First-principles data

Within GGA-PBEsol, rhombohedral La3FeBi intermetallic (space group R3m, no. 160) (ε_biax = +2% in the (0001) plane) is found to have a lowest optical phonon at the zone centre (negative if imaginary) of -63.46 cm⁻¹.

orthorhombic strontium copper silver fluoride Sr2CuAgF8 (space group Fmmm, no. 69) was studied in r2SCAN meta-GGA, where its volume equals 14.8 Å³ per atom.

Within GGA-PBEsol, Cs2O (space group Fm-3m) is found to have a calculated band gap of 1.80 eV. Measurements on Cs2O (R-3m) find a band gap of 2.0 eV.

Within MACE-MPA-0 (machine-learned potential), MgZnGe2O6 (space group C2/c) is found to have a shear modulus (Hill average) of 40.11 GPa, a Young's modulus (Hill average) of 100.5 GPa, a highest zone-centre vibration of the computed cell of 795.1 cm⁻¹, an energy of mixing from MgGeO3 and ZnGeO3 in the C2/c structure of -3.046 meV/atom, a Poisson's ratio (Hill average) of 0.253 and a longitudinal speed of sound in a polycrystal of 5.159 km/s.

Li2HfF6 (space group P-31m) was studied in r2SCAN meta-GGA, where its volume equals 10.7 Å³ per atom. Measurements on Li2HfF6 (P-31m) find a volume of 11.06 Å³/atom (293 K, diffraction).

Within PBEsol+DMFT, La2ZnPdO6 (space group R-3) is found to have a largest lasting moment of a d shell in the paramagnet of 0.000 μB and a largest instantaneous moment of a d shell of 1.103 μB.

PbHg4SeTe4 (space group R3m) was studied in GAM, where its volume equals 40.3 Å³ per atom.

Ba2Lu2O5 (space group P4/mmm) (+3% biaxial strain in the (001) plane) was studied in r2SCAN+D4 (remark: without LO-TO splitting), where its highest zone-center phonon equals 750 cm⁻¹.